First-principles data

Formula	Space group	Case	experiment	Theory	Remark	Computed band-gap energy [eV]
ordered InP0.5As0.5	Pmn21, no. 31	-	-	HSE06	-	0.91
tungsten molybdenum rhenium selenide WMo2ReSe8	Pmm2, no. 25	biaxial ε_∥ = -2%, (010) plane	-	GFN1-xTB (tight binding)	doubtful: it relaxed to a cell whose proportions differ from the given one's by over 8%	0.00
Br10ClIRb12	C2/m, no. 12	at p = 4.5 GPa	-	r2SCAN	-	5.16
vanadium tungsten carbide VWC	Pmn21, no. 31	-	-	RPBE	-	0.00
alpha-BH4Na	F-43m, no. 216	-	-	PBEsol	-	6.25
strontium lead hafnium oxide Sr2PbHf3O9	P4/mmm, no. 123	-	-	HSE06@PBE	-	4.47
MoS3SeW	P3m1, no. 156	at p = 2 GPa	-	PBE0@PBE	-	1.72
Cs2Sn2Br3I3	Pmmm	-	Cs2Sn2Br3I3 (alloy, Pm-3m): band gap 1.56 eV (diffuse reflectance)	HSE06	-	0.95
tin oxide SnO2	P3221, no. 154	-	SnO2 (phase not stated): band gap 3.5 eV (before swift heavy ion irradiation)	PBE0	-	4.07
CuSn4AuBi4	C2	-	-	PBE	-	0.00
B3PSb2	P3m1, no. 156	-	-	HSE06	-	1.05
C2HfSi	P3m1, no. 156	-	-	HSE03	-	1.65
zinc indium aluminum oxide Zn3InAlO6	R3m, no. 160	biaxial ε_∥ = -0.5%, (0001) plane	-	r2SCAN	-	1.85
HfZrO4	P-4m2	at 6 GPa	-	AM05	-	4.18
YGaN2	R-3m	-	-	GW (G0W0@PBE)	-	2.31
calcium lead tin oxide CaPbSn2O6	Amm2, no. 38	at p = 8 GPa	-	HSE06@PBE	-	2.89
wurtzite-derived GeMgN2	-	uniaxially strained by +3% along [010]	GeMgN2 (Pna21): band gap 4.28 eV (film, optical transmittance)	HSE06@PBE	-	3.94
MoSSe	-	sheet	-	SCAN	-	1.60
lanthanum titanium manganese sulfide La2TiMnS6	Fm-3m, no. 225	-	-	HSE06	-	0.00
ThFe2	Fd-3m	no spin	-	r2SCAN	-	0.00
Mo3Se3Te5Zr	Pm, no. 6	biaxial ε_∥ = +2.25%, (001) plane	-	optB88-vdW	-	0.00
GeHf3O8	P312, no. 149	-	-	r2SCAN	doubtful	5.14
hafnium tin sulfide HfSn3S8	-	ultrathin sheet	-	HSE06@PBE	-	1.85
Ga4Al3PAs6	R3m	at 1.5 GPa	-	LDA	-	0.88